Simulation summary

1. cubic Laves phase HfV₂: r²SCAN volume 16.6 A^3/atom [experiment: volume 16.97 Å³/atom (diffraction)]
2. Mn4Sc3N8 (R-3m): r²SCAN volume 9.9 A^3/atom
3. Heusler ThAu₂In: r²SCAN volume 22.8 A^3/atom [experiment: volume 22.09 Å³/atom (diffraction)]
4. Li3TaO4 (P2/c): GGA-PBE volume 9.6 A^3/atom [experiment: volume 9.40 Å³/atom (diffraction)]
5. K₂ZnSe₂ (Ibam): r2SCAN+rVV10 volume 28.7 A^3/atom
6. Li₃Ga₃Te₂O₁₂ (P2): r²SCAN volume 11.1 A^3/atom
7. TlSbO₃ (Fd3̄m): r²SCAN volume 14.9 A^3/atom [experiment: TlSbO3 (P6322): volume 17.40 Å³/atom (diffraction)]
8. AuAsTe (Pca2₁): optB88-vdW volume 26.6 A^3/atom
9. Cs₃GdHg₃O₆ (R3̄m): GGA-PBE volume 30.3 A^3/atom
10. Ca₂Mn₂AsF₅ (I4mm): r2SCAN+U volume 15.7 A^3/atom
11. BC₂P (I4̄2d): r²SCAN volume 8.1 A^3/atom
12. Ca₃In₂As₄ (Pnnm): r²SCAN volume 25.9 A^3/atom
13. TbCuSi (P63/mmc): GGA-PBEsol volume 18.1 A^3/atom
14. NbFeP (Pnma): r²SCAN volume 12.6 A^3/atom
15. Sc₃B₂N₄ (Immm): r²SCAN volume 10.0 A^3/atom
16. chalcopyrite CdGeAs₂: r²SCAN volume 25.3 A^3/atom